Computed values

r2SCAN meta-GGA run on Zr-Pt-Ga compound Zr2PtGa2 in P4/mbm, tetragonal, neutral missing Pt atom (V_Pt), 30-atom cell finished: N(E) within ~0.4 eV of EF = 0.464 states/eV per atom
r2SCAN meta-GGA run on Fe-Rh-Al compound FeRh2Al3 in P4/mmm, tetragonal, (110) surface plane, 4.1 Å film (remark: doubtful: it includes the strain energy of another functional's geometry) finished: surface energy σ = 1.93 J m-2
r2SCAN+rVV10 run on barium hexafluoronickelate(IV) in R-3m, rhombohedral, (11-20) surface plane, 3.7 Å film finished: theoretical minimum direct band gap = 2.169 eV
r2SCAN meta-GGA run on La-Al-Bi compound La6AlBi in P4/mmm, tetragonal, Sn on the Al site (Sn_Al), 1 in 4 finished: N(E) within ~0.4 eV of EF = 1.180 states/eV per atom
r2SCAN meta-GGA run on infinite-layer CaCuO2, Co on the Cu site (Co_Cu), 1 in 8 (remark: doubtful) finished: substitution energy E_sub = -0.78 eV
HSE06 hybrid DFT run on HfTaB4 (hafnium tantalum boride) in P6/mmm, hexagonal, (11-20) surface plane, 4.7 Å film (remark: doubtful: it includes the strain energy of another functional's geometry) finished: surface energy σ = 3.33 J m-2
MVS run on Ca-Pd-Ga compound Ca2Pd3Ga in R-3m, rhombohedral, neutral missing Pd atom (V_Pd), 24-atom cell finished: N(E) within ~0.4 eV of EF = 0.408 states/eV per atom
DFT-LDA run on Ca-Pd-In compound CaPd4In2, thin (100)-oriented layer, about 12 Å thick (on the ordered crystal's own axes) finished: theoretical E_gap = 0.00 eV
HSE06 hybrid DFT run on Ni-Cu-Al compound NiCu4Al5 in P4/mmm, tetragonal, (101) surface plane, 5.8 Å film finished: theoretical E_gap = 0.00 eV
HSE06 hybrid DFT run on beta-bismuth tantalate, Ga on the Ta site (Ga_Ta) (site 1 of 2), 1 in 4 finished: theoretical width of the largest electronic gap close to EF = 2.081 eV, theoretical HOMO-LUMO gap = 1.686 eV [observed: undoped BiTaO4 (P-1): band gap 2.77 eV (powder, UV-visible diffuse reflectance)]
HSE06 hybrid DFT run on Y-Ga compound YGa6 in P4/nbm, tetragonal, neutral Ga self-interstitial (Ga_i), 28-atom cell finished: N(E) within ~0.4 eV of EF = 0.202 states/eV per atom
DFT (PBEsol) run on NpOS in P4/nmm, (100) surface, 7.5 Å film (remark: doubtful) finished: N(E) within ~0.2 eV of EF = 1.877 states/eV per atom, near-EF spin polarization = 100 %
PBE0-1/3 run on AgMnO2 in C2/m, neutral Mn vacancy, 36-atom cell (remark: not the ground state) finished: theoretical width of the largest electronic gap close to EF = 1.105 eV, theoretical HOMO-LUMO gap = 0.000 eV, cell spin magnetic moment = 29 Bohr magnetons, max. atomic spin moment ms = 3.852 Bohr magnetons [observed: undoped AgMnO2 (C2/m): band gap 1.43 eV (powder, indirect optical transition)]
PET-MAD-S 1.6 (machine-learned potential) run on AsB5P2Sb2(100) surface in C2, monoclinic, 7.7 Å film finished: surface energy σ = 1.90 J m-2
DFT (PBEsol) run on RbSbTe2(11-20) surface in R3m, rhombohedral, 8.9 Å film finished: average nearest-neighbor distance ⟨dNN⟩ = 2.998 Å, film thickness t from the outermost nuclear positions = 7.304 Å, minimum interatomic distance = 2.794 Å
PBEsol+DMFT run on Y-Rh-Au compound YRhAu2 in I-4m2, tetragonal, neutral antisite Y on the Au sublattice (Y_Au) (site 2 of 2), 32-atom cell finished: max. long-lived d moment (PM state) = 0.052 Bohr magnetons, largest instantaneous d-shell magnetic moment = 1.159 Bohr magnetons